{"compound": "1T-platinum diselenide", "system": "vanadium substitutional on platinum, +1.5% (0001) epitaxial strain, dopant fraction 1/9", "method": "rev-vdW-DF2", "electronic density of states near the Fermi level (within about 0.4 eV) [states/eV per atom]": 0.360, "spin polarization ratio near the Fermi energy [%]": 29.56, "net spin magnetic moment per cell [Bohr magnetons]": 1.866, "highest spin magnetic moment among all atomic sites [Bohr magnetons]": 1.670}
{"compound": "Ti₂CN", "space_group": "No. 166", "system": "neutral nitrogen-on-carbon antisite defect, 28 atoms per supercell, pure elements as reference", "method": "DFT (PBE)", "remark": "doubtful: it includes the strain energy of another functional's geometry", "defect formation enthalpy ΔH_f [eV]": -1.74}
{"compound": "La2GaAlO6", "space_group": "R-3", "system": "Pb substituting for Ga, 1 in 4", "method": "PBE+D3(BJ)", "net spin magnetic moment per cell [Bohr magnetons]": 1, "highest spin magnetic moment among all atomic sites [Bohr magnetons]": 0.434}
{"compound": "argutite (germanium dioxide)", "system": "neutral fluorine interstitial, 24-atom host supercell, Ge-rich regime", "method": "PBE+D3(BJ)", "remark": "doubtful: it includes the strain energy of another functional's geometry", "defect formation enthalpy ΔH_f [eV]": 3.08}
{"compound": "InSc₅N₆", "space_group": "No. 12", "method": "PET-MAD-S 1.6 (machine-learned potential)", "lowest zone-center optical phonon frequency (negative if imaginary) [cm-1]": 135.9}
{"compound": "YAuGe", "space_group": "P63mc", "method": "PET-OMat-S (machine-learned potential)", "formation energy per atom [eV atom⁻¹]": -0.85}
{"compound": "Se₇S", "space_group": "No. 139", "method": "DFT (PBEsol)", "remark": "doubtful: it includes the strain energy of another functional's geometry", "mixing energy relative to S and Se in the Cmmm structure [meV atom⁻¹]": 7.188}
{"compound": "AlGaNAs", "space_group": "No. 156", "system": "(112̄0)-oriented surface, 8.8-Å-thick slab", "method": "PET-OMat-S (machine-learned potential)", "E_surf [J m⁻²]": -0.10}
{"compound": "hexagonal GST-147", "system": "tin substitutional on antimony (site 2 of 2), substituted fraction x = 1/12", "method": "DFT (LDA)", "calculated energy gap between occupied and unoccupied states [eV]": 0.000}
{"compound": "HfZrS2Se2", "space_group": "Cm", "system": "sheet, 1 layer", "method": "PBE+D3(BJ)", "directionally averaged hole effective mass (harmonic mean) [mₑ]": 0.203}
{"compound": "orthorhombic SnTi₃", "system": "(001)-oriented surface, 4.7-Å-thick slab", "method": "DFT (PBE)", "average nearest-neighbor distance [Å]": 2.743, "film thickness (nucleus to nucleus) [Å]": 3.024, "closest atom–atom distance [Å]": 2.677}
{"compound": "fluorite-type cobalt disilicide", "space_group": "No. 225", "system": "(110)-oriented surface, 7.5-Å-thick slab", "method": "DFT (LDA)", "electronic density of states near the Fermi level (within about 0.2 eV) [states/eV per atom]": 0.643}
{"compound": "PdSeS", "space_group": "No. 14", "system": "neutral palladium vacancy (site 2 of 2), 24 atoms per supercell, pure elements as reference", "method": "rev-vdW-DF2", "defect formation enthalpy ΔH_f [eV]": 1.36}
{"compound": "ZnTiTaSi", "space_group": "No. 69", "method": "DFT (PBEsol)", "remark": "doubtful: the cell and its end members may not have kept one structure", "mixing enthalpy with respect to Pmmm Ti₂ZnSi and Pmmm Ta₂ZnSi [meV atom⁻¹]": -21.72}
{"compound": "Sc3Ga2N5", "space_group": "I4/mmm", "system": "(110) surface, 6.6 Å film", "method": "DFT (PBEsol)", "average nearest-neighbor distance [Å]": 2.119, "film thickness (nucleus to nucleus) [Å]": 4.399, "closest atom–atom distance [Å]": 2.036}
{"compound": "rock-salt aluminum nitride", "system": "(001)-oriented surface, 12.2-Å-thick slab", "method": "DFT (PBEsol)", "E_surf [J m⁻²]": 1.55}
{"compound": "Y₂Si₂O₇ (yttrium disilicate)", "system": "slab model of the (110) surface, around 11 Å in thickness", "method": "HSE06@PBE", "calculated direct band gap [eV]": 5.854}
{"compound": "Pt₃S₂Se₄", "space_group": "No. 12", "system": "(010)-oriented surface, 5.6-Å-thick slab", "method": "DFT (PBEsol)", "average nearest-neighbor distance [Å]": 2.406, "film thickness (nucleus to nucleus) [Å]": 3.408, "closest atom–atom distance [Å]": 2.400}
{"compound": "NaLiBa6N2", "space_group": "P-6m2", "method": "PET-OMAD-S (machine-learned potential)", "mean atomic volume [Å^3/atom]": 39.7}
{"compound": "Ga₃In₃As₂P₃Sb", "space_group": "No. 6", "method": "DFT (PBE)", "mean nearest-neighbour (NN) distance of arsenic for a coordination number of 4 [Å]": 2.585, "mean nearest-neighbour (NN) distance of phosphorus for a coordination number of 4 [Å]": 2.520}
{"compound": "Bi₄S₃Te₃", "space_group": "No. 8", "system": "nanosheet, 1-layer", "expt.": "bulk Bi2Te1.5S1.5 (alloy, R-3m): band gap 0.2 eV (ARPES at 10-80 K)", "method": "DFT (LDA)", "calculated direct band gap [eV]": 1.275}
{"compound": "AlInN₂", "space_group": "No. 156", "system": "neutral nitrogen vacancy (next to 1 Al and 3 In), 36 atoms per supercell, pure elements as reference", "method": "DFT (PBE)", "defect formation enthalpy ΔH_f [eV]": 1.66}
{"compound": "LaZr3Si4", "space_group": "Pm", "system": "Nb substituting for Zr (site 2 of 3), under -0.75% of biaxial strain in the (001) plane (on the ordered crystal's own axes), 8.33% Nb", "method": "DFT (PBE)", "electronic density of states near the Fermi level (within about 0.4 eV) [states/eV per atom]": 0.451}
{"compound": "AlGa₂PAs₂", "space_group": "No. 119", "system": "neutral aluminum-on-gallium antisite defect, 30 atoms per supercell, pure elements as reference", "method": "DFT (PBEsol)", "defect formation enthalpy ΔH_f [eV]": -0.29}